crystal; space group; system; theory; remark; result; measured
ordered Hf₀.₂₅Zr₀.₇₅O₂; I-42m; +2.25% biaxial strain parallel to (001); HSE06@PBE; -; calculated Eg (direct) 5.840 eV; -
Sc2FeSe4; Fd-3m; -; PET-OMat-S (machine-learned potential); -; heat of formation -1.19 eV per atom; -
MoSeTe; P3m1; sheared by +1.5% between the [11-20] and [0001] axes; r2SCAN+rVV10; -; calculated Eg (direct) 0.773 eV; -
PbTiN2; R-3m; -; PBE; -; "a 3.196 Å; length of lattice vector c 17.98 Å; crystallographic density Dx 8.868 g/cc; mean NN distance 2.267 Å; distance from lead to the closest atom in its first coordination shell 2.668 Å; d_max from Pb to its first coordination shell 2.668 Å"; -
SnPbNCl; R3m; -; PBE+D3(BJ); -; atomic volume 22.0 Å³ per atom; -
β-Ge₃N₄; -; +2% biaxial strain parallel to (0001); PBE; -; "a 8.292 Å; length of lattice vector c 3.090 Å; crystallographic density Dx 4.944 g/cc; mean NN distance 1.867 Å; distance from nitrogen to the closest atom in its first coordination shell 1.865 Å; d_max from N to its first coordination shell 1.891 Å"; "unstrained Ge3N4 (hexagonal): density 5.25 g/cm³ (powder, 298 K); unstrained Ge3N4 (β, P63/m): a = 8.028, c = 3.077 Å"
HFeO₂; P-1; -; PBE; -; total magnetic moment per atom 0.00 μ_B/atom; -
4H-Si; -; -; LDA; -; calculated energy band gap 0.50 eV; Si (Fd-3m): band gap 1.14 eV (undoped)
chalcopyrite CdGeAs2; I-42d; +1.5% biaxial strain in the (001) plane; PBEsol; -; "strain energy 2.576 meV per atom; mean in-plane normal stress in the tension-positive convention 1.116 GPa"; -
B1 CsF; -; -; rSCAN; -; calculated energy band gap 6.02 eV; band gap 9.8 eV (rock salt, mostly low-temperature values)
WZrHfC; P-6m2; uniaxial strain ε = -3% along [0001]; RPBE; -; atomic volume 16.6 Å³ per atom; -
CdSnSTe; R3m; -; SCAN; doubtful; DOS near EF (about ±0.2 eV) 0.056 states/eV per atom; -
In₃N₂As; Imm2; -1% biaxial strain parallel to (001); PBEsol; -; "DOS near EF (about ±0.2 eV) 0.110 states/eV per atom; strain energy 1.322 meV per atom; mean in-plane normal stress in the tension-positive convention -1.053 GPa"; -
GaP; R-3m; -; HSE06@PBE; -; calculated Eg (direct) 1.865 eV; GaP (F-43m): smallest direct gap 2.74 eV (gap at the Γ point)
Ti4CrN5; Immm; -; PBEsol; -; "crystallographic density Dx 5.703 g/cc; mean NN distance 2.075 Å; a 2.967 Å; b-axis length 4.185 Å; length of lattice vector c 14.70 Å; average distance from the Cr site to its 6 nearest neighbors 2.070 Å"; -
Sn₂AgLi₂; I4₁/amd; -; SevenNet-0 (machine-learned potential); -; atomic volume 21.6 Å³ per atom; -
GeZr₂SiO₈; Imm2; -; PBE; -; total energy with respect to the Cmm2 configuration with 60% unlike-atom pairs -0.053 meV per atom; -
alpha-WC; -; (0001)-plane biaxial strain: +1%, cell clamped out of plane; PET-OMat-S (machine-learned potential); -; "strain energy 5.728 meV per atom; mean in-plane normal stress in the tension-positive convention 8.474 GPa"; -
rutile SnO2; P42/mnm; -; r²SCAN; -; "crystallographic density Dx 6.868 g/cc; mean NN distance 2.062 Å; a 4.766 Å; length of lattice vector c 3.208 Å; average distance from the Sn site to its 6 nearest neighbors 2.067 Å"; density 6.95 g/cm³ (cassiterite, single crystal), a = 4.737, c = 3.186 Å (rutile, 298 K)
Al₃Co₂Sm; P6/mmm; (0001)-plane biaxial strain: +1.5%, cell clamped out of plane; PBEsol; -; "mean NN distance 2.575 Å; distance from cobalt to the closest atom in its first coordination shell 2.459 Å; d_max from Co to its first coordination shell 2.459 Å"; -
B4 MgO; -; +2.25% biaxial strain parallel to (0001); PBE; -; atomic volume 12.1 Å³ per atom; unstrained MgO (Fm-3m): volume 9.33 Å³/atom (298 K, diffraction)
Mn₃CrGe₄; R3; -; PBE; -; atomic volume 13.5 Å³ per atom; -
Cd₃SeTe₂; P3m1; P3m1 site ordering, fraction of unlike pairs = 33%; PET-OMAD-S+D3(BJ) (machine-learned potential); -; heat of formation -0.32 eV per atom; -
Ge5Si3; P3m1; -; vdW-DF-cx; doubtful: it includes the strain energy of another functional's geometry; heat of formation 0.03 eV per atom; -